Calculated properties

crystal & space group & case & functional & result & experimental value \\
\hline
SiO2 & P212121 & - & PBEsol & cell volume per atom 14.9 A^3/atom & volume = 15.57 Å³/atom (diffraction) \\
MoReSe4 & No. 8 & - & rev-vdW-DF2 & ρ 8.138 g/cm³; average distance from each atom to its closest neighbor 2.523 Å; unit-cell edge length a 13.24 Å; lattice parameter b 3.254 Å; c-axis length 5.730 Å; lattice angle β of the conventional cell 98.59 degrees & - \\
ordered Sc0.5In0.5N & No. 156 & - & revPBE+D3(BJ)-ATM & lowest ω_opt(Γ) (< 0 if imaginary) 117.9 cm^-1; mean high-frequency relative permittivity 6.797 & - \\
ordered In0.75Ga0.25Se & No. 156 & -2% biaxial strain in the (0001) plane & r2SCAN+D4 & harmonic mean of the directional hole effective masses 0.262 m₀ & - \\